InAl₂NAs₂ in P3m1, +3% equibiaxial strain in (0001), other strain components zero by SCAN0 -> calculated band gap 0.90 eV
BeZnI3Br in P1 by HISS+SOC -> calculated band gap 4.70 eV
Ca₂CoNiIn₄ in Amm2 by LDA -> calculated band gap 0.00 eV
SrAlSi in P4/nmm, keeping the CaAlSi lattice by rev-vdW-DF2 -> calculated band gap 0.00 eV; vs expt.: unstrained SrAlSi (phase not stated): band gap 0 eV (a metal, no gap)
LuSF in P4/nmm by HSE -> calculated band gap 2.34 eV
Zr₂Co₂Ag in Immm, (001) biaxial strain, ε = +1.5% by HSEsol -> calculated band gap 0.00 eV
In₄Al₃As₂Sb₅ in R3m by HISS -> calculated band gap 0.47 eV
orthorhombic diantimony triselenide in Pnma, -3% equibiaxial strain in (010), other strain components zero by GW (G0W0@HSE06) -> calculated band gap 1.33 eV; vs expt.: unstrained Sb2Se3 (orthorhombic, Pnma): band gap 1.2 eV
chalcopyrite cadmium silicon diarsenide, shear strain of +4.5% between the [110] and [001] directions by B3LYP+SOC -> calculated band gap 1.14 eV; vs expt.: unstrained CdSiAs2 (I-42d): band gap 1.55 eV
Nb₄ZnGeC₂ in P6̄m2 by r²SCAN -> calculated band gap 0.00 eV
γ-indium(II) selenide in R3m by DD-RSH-CAM -> calculated band gap 1.50 eV; vs expt.: band gap 1.32 eV (rhombohedral, indirect)
CdZn₂S₃ in Cc, at a pressure of 4 GPa by HSE -> calculated band gap 2.97 eV
α-quartz germanium(IV) oxide by HSE -> calculated band gap 5.46 eV; vs expt.: band gap 6.6 eV (hexagonal, quartz type)
Mg₂Zn₃STe₄ in R3m by r²SCAN -> calculated band gap 1.76 eV
InGaAlP₃ in P3m1, +1.5% equibiaxial strain in (0001), other strain components zero by GGA-PBEsol -> calculated band gap 0.95 eV
Be₂SSe in P4̄m2, at a pressure of 3 GPa by r²SCAN -> calculated band gap 2.90 eV